Calculated properties

compound & symmetry & system & experiment & theory & remark & result \\
\hline
RaPdO2 & Cmcm & N substituting for O, 1 in 16 & - & GGA-PBEsol & - & substitution energy 3.25 eV \\
WHfO$_{4}$ (100) & I4$_{1}$md & 10.2 Å film & - & HSE06 hybrid DFT & - & work function Φ 3.83 eV \\
ZrHfAs$_{2}$S$_{2}$ & Imm2 & - & - & HISS & - & DOS within ~0.2 eV of E$_{F}$ 0.125 states/eV per atom \\
Sb$_{2}$AsS$_{2}$ & C2/m & iridium substituting for antimony (5-fold site), 1 in 12 & - & HSE06+D3(BJ) & - & calculated largest eigenvalue gap in the neighborhood of the Fermi level 0.515 eV; calculated HOMO-LUMO gap 0.515 eV \\
SnAg$_{2}$BeTe$_{4}$ & I-42m & copper substituting for silver, 1 in 8 & - & r2SCAN+SOC & doubtful: it includes the strain energy of another functional's geometry & substitution energy -0.03 eV \\
PtIrMg$_{4}$Si$_{2}$ (11-20) & P-6m2 & 6.3 Å film & - & PET-OMat-S (machine-learned potential) & - & surface energy γ 1.13 J/m2 \\
AlHgSCl & P3m1 & - & - & r2SCAN+D3(BJ) & - & calculated largest eigenvalue gap in the neighborhood of the Fermi level 1.678 eV; calculated HOMO-LUMO gap 1.678 eV \\
tetragonal PbTiO3 & P4mm & V substituting for Ti, 1 in 8 & - & r2SCAN meta-GGA & - & lattice parameter a 3.833 Å; c-axis lattice parameter 4.522 Å; doped-site bond distance d$_{avg}$, averaged over the 5 nearest neighbours 1.904 Å; per-atom volume change ΔV/V$_{0}$ 0.309 % \\
FeCo3Ge & Cmcm & (001) surface, 5.9 Å film & - & r2SCAN+rVV10 & - & magnetic moment 1.59 Bohr magnetons per atom \\
GaAl$_{3}$In$_{4}$N$_{2}$As$_{6}$ & Cm & - & - & r2SCAN meta-GGA & - & mean Al NN distance 1.902 Å; mean Ga NN distance 2.006 Å \\
SnTi$_{6}$Sb$_{2}$ & - & (10-10) slab, about 12 Å thick (on the ordered crystal's own axes), with Ta for the outermost Ti & - & r2SCAN meta-GGA & - & work function Φ 4.19 eV \\
CdHg5Te6 & P31m & - & - & HSE06 hybrid DFT & - & E$_{form}$ -0.32 eV per atom \\
Zn$_{2}$CaSr$_{3}$ & P4/mmm & neutral calcium vacancy, 24-atom cell, from the pure elements & - & HSE06 hybrid DFT & doubtful: it includes the strain energy of another functional's geometry & defect formation energy 0.90 eV \\
LuCoH3 & Cmcm & (100) surface, 5.3 Å film & - & MACE-MPA-0 (machine-learned potential) & - & surface energy γ 1.27 J/m2 \\
AlGaBaTe$_{4}$ (100) & P4/nbm & 12.6 Å film & - & BEEF-vdW & - & EA 4.31 eV \\
GaRbPH & P3m1 & - & - & GGA-PBEsol & - & E$_{form}$ -0.38 eV per atom \\
GaPt$_{3}$Fe (100) & C2/c & 8.7 Å film & - & r2SCAN+rVV10 & - & surface energy γ 1.89 J/m2 \\
Ca3In4Ge2 & P31m & Al substituting for In (12-fold site), 1 in 12 & - & rev-vdW-DF2 & doubtful: it includes the strain energy of another functional's geometry & substitution energy 0.07 eV \\
Zr5Ir3 & P63/mcm & Au substituting for Ir, 16.7% Au & - & HSE06 hybrid DFT & - & DOS within ~0.4 eV of E$_{F}$ 0.696 states/eV per atom \\
Ta2Au & Fmmm & (010) surface, 10.6 Å film & - & HSEsol & - & work function Φ 4.61 eV \\
HgCd$_{3}$Se$_{4}$ & Pmc2$_{1}$ & - & - & HSE06 hybrid DFT & - & calculated min. direct gap 1.080 eV \\
Ba2CoWO6 & Fm-3m & - & ordered moment = 2 μB (cubic double perovskite, rock-salt ordered, powder, for Co, 2 K, neutron diffraction) & HSE03 & - & largest single-site spin moment (m$_{max}$) 2.718 μ_B \\
Sr3CaS4 & P4/mmm & - & - & HISS & - & calculated min. direct gap 3.889 eV; harmonic mean of the directional hole effective masses 0.542 m0 \\
CaYCuTe3 & P21/m & - & - & PET-OMAD-S+D3(BJ) (machine-learned potential) & - & atomic volume 26.5 Å³ per atom \\